{"compound": "TaNb3O10", "space_group": "Pm", "method": "r²SCAN", "remark": "doubtful", "harmonic average of the effective mass of holes over crystal directions [m_e]": 4.449}
{"compound": "CsRbMgCrH6", "space_group": "P3m1", "method": "DFT-LDA", "ΔHf [eV atom⁻¹]": -0.34}
{"compound": "(010) monoclinic La2CoMnO6 surface", "system": "thickness t = 8.1 Å", "method": "r²SCAN", "surface formation energy [J m⁻²]": 1.35}
{"compound": "Hf4TaNb3N8", "space_group": "Pm", "method": "r²SCAN", "a [Å]": 7.616, "b-axis lattice constant [Å]": 3.054, "cell length c [Å]": 7.651}
{"compound": "B27-TiB", "method": "GGA-PBEsol", "mean density of states in a window of roughly ±0.2 eV centred on EF [states/eV per atom]": 0.502}
{"compound": "chalcopyrite AgInSe2", "space_group": "I-42d", "system": "Bi-on-Ag substitution, 1 out of 8", "lab value": "undoped AgInSe2 (I-42d): band gap = 1.18 eV", "method": "HLE17", "calculated maximum gap around the Fermi energy [eV]": 0.955, "calculated highest occupied to lowest unoccupied eigenvalue gap [eV]": 0.000}
{"compound": "In4Ga2PAs5", "space_group": "Pm", "system": "Ge-on-Ga substitution (site 1 of 2), with 12.5% germanium", "method": "r²SCAN", "calculated highest occupied to lowest unoccupied eigenvalue gap [eV]": 0.000}
{"compound": "LaNiAgSi2", "space_group": "P4/nmm", "method": "N12", "mean density of states in a window of roughly ±0.4 eV centred on EF [states/eV per atom]": 0.414}
{"compound": "La10In3Sb3", "space_group": "P-62m", "system": "neutral vacancy on the Sb sublattice, 32-atom cell, μi = μi(pure element)", "method": "r²SCAN", "defect formation enthalpy ΔHf [eV]": 4.05}
{"compound": "YSc2S3", "space_group": "P-3m1", "method": "SevenNet-0 (machine-learned potential)", "lowest zone-centre optic mode frequency (negative when imaginary) [cm^-1]": 99.94}
{"compound": "La4Ti3O12", "space_group": "R-3", "system": "Fe-on-Ti substitution (site 2 of 2), 1 out of 6", "lab value": "La4Ti3O12 (R-3): optical gap = 3.9 eV (at an unstated temperature, from a diffuse-reflectance Tauc plot, on a powder)", "method": "GGA-PBEsol", "remark": "doubtful", "calculated maximum gap around the Fermi energy [eV]": 1.208}
{"compound": "ScTiSi", "system": "(001) film, about 7 Å thick (on the ordered crystal's own axes), with Zr for the outermost Sc", "method": "GGA-PBEsol", "remark": "doubtful", "mean density of states in a window of roughly ±0.2 eV centred on EF [states/eV per atom]": 1.178}